CsNdO2 (P63/mmc): theory against experiment

### Volume
| source | value | notes |
|---|---|---|
| HSEsol | 19.53 Å³/atom | calculated |
| DFT (PBE) | 20.64 Å³/atom | calculated |
| r2SCAN meta-GGA | 20.24 Å³/atom | calculated |
| r2SCAN+rVV10 | 19.94 Å³/atom | calculated |
| lab | 20.03 Å³/atom | diffraction |